Simulation summary

CuPt-ordered InAs0.5Sb0.5 / LDA / computed E_gap: 0.0 eV [experiment: InAs0.5Sb0.5 (alloy, zinc blende, F-43m): band gap = 0.11 eV (film, 5 K, magneto-infrared transmission)]
Cs2TlVSe4 [I-42m], under 2 GPa / PBEsol / computed E_gap: 1.3 eV
perovskite cesium calcium chloride / HSE06 / computed E_gap: 6.7 eV
LiCu2Si [Fm-3m] / HSE12s+SOC / computed E_gap: 0.0 eV
Ag2AlBS4 [I-4], (001) in-plane biaxial strain of +0.75% / PBEsol0 / computed E_gap: 3.8 eV
AlInO2Cl2 [Pmm2] / rVV10 / computed E_gap: 2.8 eV
SrCaAsI [R3m] / HSE06 / computed E_gap: 2.3 eV
Sc4YAlN6 [Amm2] / HSE06 / computed E_gap: 1.2 eV
AgCu5 [R32], in the unit cell of RhCu5 / HSE06 / computed E_gap: 0.0 eV
TiIrP [F-43m], at 2 GPa / TASK / computed E_gap: 1.3 eV
BaAsF [Cmcm] / HSE06 / computed E_gap: 0.0 eV
tetragonal zircon bismuth vanadate [I4_1/amd], +0.8% strain applied along the [100] axis / HSE06 / computed E_gap: 3.9 eV
HfCuSn [P63mc], +2% uniaxial strain along [1-100] / HSE06 / computed E_gap: 0.0 eV
TeSe3O [P1], -2% biaxial strain in the (010) plane / r²SCAN50 / computed E_gap: 4.5 eV
Zr2PdN [P63/mmc] / vdW-DF-cx / computed E_gap: 0.0 eV
SrAg2Se2 [P-3m1] / GW (G₀W₀@r²SCAN) / computed E_gap: 1.5 eV
Sb2S2Se [R-3m] / rev-vdW-DF2 / computed E_gap: 0.2 eV [experiment: Sb2S2Se (alloy, Pnma): band gap = 1.42 eV (film, optical transmission)]
L12 TiPd3 [Pm-3m], +1.5% uniaxial strain along [111] / HSE06 / computed E_gap: 0.0 eV
La4NiPt3Si4 [C2], under 1.5 GPa / HSE06 / computed E_gap: 0.0 eV
CaZrHf2O7 [C2] / LDA / computed E_gap: 4.4 eV
germanium diarsenide (GeAs2) [Pa-3], in the unit cell of SiAs2 / HSE06 / computed E_gap: 0.0 eV [experiment: unstrained GeAs2 (orthorhombic GeAs2 type, Pbam): band gap = 1.06 eV]
Cd3SnSe4 [I-42m], -2% strain applied along the [100] axis / HSE06 / computed E_gap: 1.6 eV
half-Heusler MgPtSb [F-43m] / r²SCAN+SOC / computed E_gap: 0.0 eV
RbPtO6I [P312], (11-20) in-plane biaxial strain of -0.8% / LDA / computed E_gap: 2.0 eV
ScIn2N3 [Cmc2_1] / DD-r²SCANH / computed E_gap: 2.1 eV
Pt2Al [Cmc21] / r²SCAN / computed E_gap: 0.0 eV
lithium phosphide (Li3P) [Pm-3n] / PBEsol+SOC / computed E_gap: 1.0 eV
chalcopyrite silver aluminum sulfide, +1% strain applied along the [001] axis / GLLB-SC / computed E_gap: 3.8 eV [experiment: unstrained AgAlS2 (I-42d): band gap = 3.13 eV (single crystal, room-temperature gap)]
InGa3As2Sb2 [R3m] / optB86b-vdW / computed E_gap: 0.0 eV
Ga4Al3Sb4As3 [R3m] / HISS / computed E_gap: 0.6 eV
MoW3O12 [Pm] / HSE06 / computed E_gap: 2.6 eV
cubic cadmium fluoride / PBEsol+D3 / computed E_gap: 3.0 eV [experiment: band gap = 8.0 eV (approximate value)]